{"compound": "tetragonal Ga4NP3", "space_group": "P-4m2", "method": "r2SCAN", "calculated VBM–CBM gap [eV]": 0.9}
{"compound": "BeO", "space_group": "F-43m", "experimental value": "BeO (P63mc): band gap = 10.59 eV (ground-state structure, not zinc-blende; at Γ)", "method": "PBE0-1/3", "calculated VBM–CBM gap [eV]": 10.3}
{"compound": "monoclinic Fe-Co compound Fe2Co", "space_group": "C2/m", "method": "HSE12s", "calculated VBM–CBM gap [eV]": 0.0}
{"compound": "monoclinic AlB2N3", "space_group": "Cm", "system": "at 10 GPa", "method": "RS-DDH", "calculated VBM–CBM gap [eV]": 4.3}
{"compound": "orthorhombic La-Y-Cd compound LaY2Cd", "space_group": "Pmm2", "system": "on the lattice of LaY2In", "method": "HSE06", "calculated VBM–CBM gap [eV]": 0.0}
{"compound": "trigonal AgNi2InSb (silver nickel indium antimonide)", "space_group": "P3m1", "system": "on the lattice of CoNi2InSb", "method": "PBEsol", "calculated VBM–CBM gap [eV]": 0.0}
{"compound": "rhombohedral Al3As3B2P2", "space_group": "R3m", "method": "LDA", "calculated VBM–CBM gap [eV]": 0.5}
{"compound": "CuAu-ordered copper indium diselenide", "system": "+1.5% biaxial strain in the (001) plane", "experimental value": "unstrained CuInSe2 (chalcopyrite, I-42d): band gap = 1.0 eV (direct)", "method": "rSCAN", "calculated VBM–CBM gap [eV]": 0.0}
{"compound": "tetragonal Mo-Co compound MoCo8", "space_group": "I4/mmm", "method": "r2SCAN", "calculated VBM–CBM gap [eV]": 0.0}
{"compound": "B1 cadmium sulphide", "system": "+0.5% uniaxial strain along [111]", "experimental value": "unstrained CdS (phase not stated): band gap = 2.4 eV (bulk macrocrystals)", "method": "GLLB-SC", "calculated VBM–CBM gap [eV]": 0.9}
{"compound": "orthorhombic CsLi2Sb (cesium lithium antimonide)", "space_group": "Pmmn", "method": "DD-RSH-CAM", "calculated VBM–CBM gap [eV]": 1.8}
{"compound": "triclinic Rb2Se3Si", "space_group": "P-1", "method": "LDA", "calculated VBM–CBM gap [eV]": 1.8}
{"compound": "monoclinic CsHS (cesium hydrogen sulfide)", "space_group": "P2_1/m", "system": "on the lattice of CsHSe", "method": "r2SCAN+D3(BJ)-ATM", "calculated VBM–CBM gap [eV]": 3.5}
{"compound": "orthorhombic GeSi2", "space_group": "Imma", "system": "at 6 GPa", "method": "HSE06", "calculated VBM–CBM gap [eV]": 1.0}
{"compound": "Ti3Mo5", "space_group": "C2", "method": "HSEsol", "calculated VBM–CBM gap [eV]": 0.0}
{"compound": "tetragonal CdZn2S3 (cadmium zinc sulfide)", "space_group": "I-4m2", "method": "LDA", "calculated VBM–CBM gap [eV]": 1.5}
{"compound": "cubic Ba2BiTaO6", "space_group": "Fm-3m", "experimental value": "Ba2BiTaO6 (R-3): band gap = 3.2 eV (film, 40 nm, optical absorption)", "method": "PBEsol+SOC", "calculated VBM–CBM gap [eV]": 2.0}
{"compound": "orthorhombic YScN2 (yttrium scandium nitride)", "space_group": "Pmmn", "system": "+1.5% biaxial strain in the (001) plane", "method": "N12", "calculated VBM–CBM gap [eV]": 0.0}
{"compound": "tetragonal Sc-Rh-Ir compound ScRhIr2", "space_group": "P4/mmm", "method": "N12-SX", "calculated VBM–CBM gap [eV]": 0.0}
{"compound": "rhombohedral InBiTe2 (indium bismuth telluride)", "space_group": "R-3m", "method": "HSE12", "calculated VBM–CBM gap [eV]": 0.0}
{"compound": "SrIn2", "space_group": "I41/amd", "method": "BLYP", "calculated VBM–CBM gap [eV]": 0.0}
{"compound": "Tl3VO4", "space_group": "Imm2", "method": "GW (G0W0 from HSE06)", "remark": "doubtful: the step to a band edge, which was taken from another method's bands, may not hold here", "calculated VBM–CBM gap [eV]": 3.8}
{"compound": "tetragonal CdGeN2 (cadmium germanium nitride)", "space_group": "I-42d", "method": "revM11", "calculated VBM–CBM gap [eV]": 7.6}
{"compound": "hexagonal Y-Ag-Sn compound YAgSn", "space_group": "P-6m2", "method": "HSE06", "calculated VBM–CBM gap [eV]": 0.0}
{"compound": "triclinic Hg2InAlF4 (mercury indium aluminum fluoride)", "space_group": "P1", "method": "mTASK", "calculated VBM–CBM gap [eV]": 1.2}
{"compound": "tetragonal Ag4O3 (silver oxide)", "space_group": "I4_1/amd", "system": "on the lattice of Cu4O3", "method": "HSE06", "calculated VBM–CBM gap [eV]": 0.0}
{"compound": "rhombohedral AsScSeTe2", "space_group": "R-3m", "method": "HSE06", "calculated VBM–CBM gap [eV]": 0.7}
{"compound": "Sc6Sn2O", "space_group": "Fm-3m", "method": "r2SCAN", "calculated VBM–CBM gap [eV]": 0.0}
{"compound": "CuGaSe2", "space_group": "P-4m2", "experimental value": "CuGaSe2 (I-42d): band gap = 1.68 eV (bulk)", "method": "HSE06", "calculated VBM–CBM gap [eV]": 0.9}
{"compound": "orthorhombic NiBiSe (nickel bismuth selenide)", "space_group": "Pmn2_1", "method": "HSE06", "calculated VBM–CBM gap [eV]": 0.0}
{"compound": "cubic Hf2Ru6B (hafnium ruthenium boride)", "space_group": "Fm-3m", "system": "on the lattice of Nb2Ru6B", "method": "HSE12", "calculated VBM–CBM gap [eV]": 0.0}
{"compound": "CdAu2F8", "space_group": "C2/m", "system": "on the lattice of MgAu2F8", "method": "HSE06", "calculated VBM–CBM gap [eV]": 3.7}